First-principles data

Task: estimate the r2SCAN result for ordered Mg₀.₂₅Cd₀.₅Zn₀.₂₅Se (space group P1).
Answer: orientationally averaged effective hole mass (harmonic average) 0.378 m_e

Task: estimate the SevenNet-0 (machine-learned potential) result for CdIn3Ir4Rh4Al4 (space group P-43m).
Answer: longitudinal sound velocity vl (polycrystalline) 4.240 km s⁻¹, transverse elastic wave velocity in the polycrystal 1.335 km s⁻¹ and ΘD (elastic) 181.6 K

Q: What does MACE-MPA-0 (machine-learned potential) give for GeSb₄Se₇ (space group P3̄m1) (remark: doubtful: it includes the strain energy of another functional's geometry)?
A: The E_form is -0.25 eV/atom.

Q: What does PBEsol give for Mg₃STe₂ (space group Imm2)?
A: The ΘD (elastic) is 216.4 K.

Task: estimate the PBEsol result for TlRbLi2TeSe (space group Pm) (+3% biaxial strain in the (001) plane).
Answer: lattice parameter a 7.893 Å, b-axis length 4.758 Å, c lattice constant 18.28 Å, density 4.937 g cm⁻³, mean nearest-neighbor separation 2.887 Å and minimum distance from Te to its nearest neighbors 2.758 Å

Task: estimate the r2SCAN result for BaCu₂Ga (space group R3̄m).
Answer: E_form -0.25 eV/atom

Task: estimate the r2SCAN result for CdZrF₆ (space group Cmme) (keeping the PbZrF₆ lattice).
Answer: effective mass of electrons 0.79 m_e

Q: What does r2SCAN give for W₃S₂ (space group I4/mmm) (remark: doubtful: it includes the strain energy of another functional's geometry)?
A: The E_form is -0.02 eV/atom.

Q: What does PBEsol give for Sn2Cd2SeTe3 (space group I4/mmm)?
A: The V/N is 27.6 Å3/atom.

Task: estimate the HSEsol result for Na₂ThSb₂ (space group P3̄m1).
Answer: bulk modulus 57 GPa

In experiments on NiTiO3 (R-3), the volume is 10.08 Å³/atom (diffraction).
Q: What does PBEsol give for NiTiO₃ (space group R32) (remark: not the ground state)?
A: The V/N is 9.8 Å3/atom.

In the lab, RuSi (phase not stated) shows a formation enthalpy of -67 kJ/mol, or -0.347 eV/atom (298 K).
Task: estimate the PBEsol result for RuSi (space group P4/nmm).
Answer: E_form -0.50 eV/atom